Task: estimate the HSE06 hybrid DFT result for a 2D slab of scandium iron chloride ScFeCl6 (both in-plane lattice constants changed by -1%).
Answer: net spin moment 0.62 μB per atom

Task: estimate the DFT (PBE) result for AlGaAsSb [P3m1, trigonal].
Answer: E_form -0.22 eV/atom

Q: What does PBE+D3 give for PbSi4C7 [P-6] (remark: doubtful: the gap is so narrow that the bands may be inverted)?
A: The CBM effective mass is 0.05 m₀.

Q: What does GFN1-xTB (tight binding) give for GeSi2N4 [Pm, monoclinic] (+1.5% [010]/[100] shear strain)?
A: The hole conductivity effective mass (directional harmonic mean) is 1.983 m₀, the energy relative to the unstrained structure is 0.519 meV atom⁻¹ and the shear component of the stress tensor is 0.938 GPa.

Q: What does r2SCAN meta-GGA give for the calcium lanthanum germanide Ca3LaGe8 [P-4m2, tetragonal] (-0.5% isotropic strain within the (100) plane)?
A: The DOS within ~0.4 eV of EF is 0.284 states/eV per atom, the energy relative to the unstrained structure is 0.332 meV atom⁻¹ and the mean in-plane stress (negative in compression) is -0.507 GPa.

Q: What does DFT (PBE) give for trigonal magnesium bismuthide?
A: The frequency of the lowest Γ-point optical mode (negative values denote imaginary frequencies) is 51.80 cm^-1.

As measured, BaGe (Cmcm) has a volume of 32.45 Å³/atom (diffraction).
Task: estimate the DFT-LDA result for barium monogermanide [Cmcm, orthorhombic].
Answer: atomic volume 30.4 Å^3/atom

In the lab, unstrained La3TaO7 (orthorhombic weberite, Cmcm) shows a band gap of 4.6 eV.
Task: estimate the HSE06@PBE result for the lanthanum tantalum oxide La3TaO7 [Cmmm, orthorhombic] (+0.5% isotropic strain within the (001) plane).
Answer: computed energy band gap 5.30 eV

Experimentally, BP (F-43m) has a Vickers hardness of 29 GPa (polycrystal, load 4 N, Vickers) and a Debye temperature of 1025 K (zincblende).
Task: estimate the PET-OMAD-S (machine-learned potential) result for zinc-blende boron phosphide.
Answer: empirical-model Hv 20.15 GPa, polycrystalline P-wave velocity 10.59 km s⁻¹, polycrystalline shear wave velocity 6.662 km s⁻¹ and elastic Debye temperature θD 966.3 K

Task: estimate the HSE06 hybrid DFT result for Ge2SbInS5 [P3m1] (remark: doubtful: the gap is so narrow that the bands may be crossed or inverted).
Answer: computed energy band gap 0.14 eV

Experiment gives LaNbO4 (C2/c) a volume of 13.85 Å³/atom (diffraction).
Q: What does DFT (PBE) give for lanthanum niobate [P21/c, monoclinic]?
A: The atomic volume is 14.4 Å^3/atom.

Measurements on NiAs (P63/mmc) find a formation enthalpy of -72 kJ/mol (hexagonal, 298 K).
Q: What does SCAN give for nickeline (NiAs) [P63/mmc] (remark: doubtful: it includes the strain energy of another functional's geometry)?
A: The E_form is -0.31 eV/atom.